DFT results

formula & symmetry & system & method & remark & result & measured \\
\hline
orthorhombic ordered MgSe$_{0.125}$Te$_{0.875}$ & Pmm2 & - & DFT (PBEsol) & - & bulk modulus K 37 GPa & - \\
orthorhombic GaBNP & Pmc2$_{1}$ & Si substituting for B, 1 in 8 & hybrid DFT (HSE06) & - & calculated widest band gap in the vicinity of the Fermi level 0.840 eV; calculated energy of the lowest unoccupied state relative to the highest occupied state 0.000 eV & - \\
LaCu2Zn2 & I4/mmm & - & DFT (r2SCAN) & - & N(E) within ~0.4 eV of E$_{F}$ 0.623 states/eV per atom & - \\
YScAuAg & P4mm & (110) surface, 9.7 Å film & TM & - & N(E) within ~0.2 eV of E$_{F}$ 0.924 states/eV per atom & - \\
tetragonal BeCd$_{3}$S$_{4}$(100) surface & I$\bar{4}$2m & 11.2 Å film & DFT (PBEsol) & - & ionization potential 6.17 eV & - \\
orthorhombic IrAgGe$_{2}$(100) surface & Pmn2$_{1}$ & 7.4 Å film & DFT (PBEsol) & - & N(E) within ~0.2 eV of E$_{F}$ 0.378 states/eV per atom & - \\
tetragonal Sr$_{2}$Pd$_{3}$CuSb$_{4}$ & P$\bar{4}$m2 & Sn substituting for Sb (site 3 of 3), 1 in 16 & BEEF-vdW & doubtful: it includes the strain energy of another functional's geometry & energy of substitution 0.36 eV & - \\
TiVO4 & P-1 & N substituting for O (site 3 of 4), 1 in 24 & DFT (r2SCAN) & - & calculated widest band gap in the vicinity of the Fermi level 1.225 eV; calculated energy of the lowest unoccupied state relative to the highest occupied state 0.573 eV & - \\
tetragonal RuIrCo & I4mm & neutral Co antisite on the Ru site, 27-atom cell & DFT (PBEsol) & - & avg. 1NN radial relaxation around the defect (+ outward, − inward) -0.009 Å; largest displacement of a host atom 0.014 Å & - \\
hexagonal KICl$_{2}$ & P6$_{3}$/mmc & - & DFT-LDA & - & formation enthalpy -1.44 eV/atom & - \\
CuP4 & - & (010) film, about 7 Å thick, with Sb for the outermost P & DFT-LDA & - & N(E) within ~0.2 eV of E$_{F}$ 0.397 states/eV per atom & - \\
tetragonal Y$_{3}$Au$_{2}$Ga & P4/mmm & - & DFT (r2SCAN) & - & N(E) within ~0.4 eV of E$_{F}$ 0.553 states/eV per atom & - \\
cubic CoAl & P2$_{1}$3 & - & r2SCAN+rVV10 & doubtful: the gap is so narrow that the bands may be crossed or inverted & calculated energy gap 0.06 eV & CoAl (Pm-3m): band gap = 0 eV (metallic, no gap) \\
tetragonal Ti$_{3}$Ni$_{2}$Al & P4/mmm & - & EAM (force field) & - & volume per atom 15.3 Å^3/atom & - \\
PbSe2 & I4/mcm & (100) surface, 9.6 Å film & HISS+SOC & - & calculated energy gap 0.22 eV & - \\
Rb2Ag2CdHgSe4 & C222 & - & PET-MAD-S 1.6 (machine-learned potential) & - & volume per atom 27.7 Å^3/atom & - \\
orthorhombic Ba$_{3}$SiCl$_{2}$ & Immm & - & PBE0 & - & calculated widest band gap in the vicinity of the Fermi level 0.743 eV; calculated energy of the lowest unoccupied state relative to the highest occupied state 0.743 eV & - \\
MgRhCuSn & F-43m & (110) surface, 4.4 Å film & DFT (PBEsol) & - & work function 3.77 eV & - \\
tetragonal ZrCo$_{4}$Ge$_{6}$(001) surface & I$\bar{4}$2m & 12.8 Å film & DFT (PBEsol) & - & surface energy γ 1.41 J/m2 & - \\
Co6Ni7Cu & P3m1 & - & EAM (force field) & - & Hill-averaged shear modulus G$_{H}$ 70.05 GPa; Hill-averaged Young's modulus 184.3 GPa; elastic stiffness coefficient c$_{11}$ 282.1 GPa; elastic stiffness coefficient c$_{12}$ 143.3 GPa; elastic stiffness coefficient c$_{13}$ 91.45 GPa; elastic stiffness coefficient c$_{33}$ 287.4 GPa & - \\
Ni3Ti-type TiPt$_{3}$(0001) surface & - & 4.5 Å film & HSEsol & - & work function 5.59 eV & TiPt3 (Pm-3m): work function = 5.02 eV (single crystal, (111) face, ultraviolet photoelectron spectroscopy) \\
Ti$_{2}$NbGe$_{6}$ & - & (001) thin film, about 14 Å thick ({0001} on the underlying hexagonal axes), with Hf for the outermost Ti & optB88-vdW & - & N(E) within ~0.2 eV of E$_{F}$ 0.538 states/eV per atom & - \\
monoclinic ordered InCl$_{0.6}$I$_{0.4}$ & C2/m & - & DFT (r2SCAN) & - & formation enthalpy -0.79 eV/atom & - \\
3C-SiC & F$\bar{4}$3m & - & HSE12s & - & calculated widest band gap in the vicinity of the Fermi level 2.254 eV; calculated energy of the lowest unoccupied state relative to the highest occupied state 2.254 eV & band gap = 2.4 eV (3C, indirect, low temperature) \\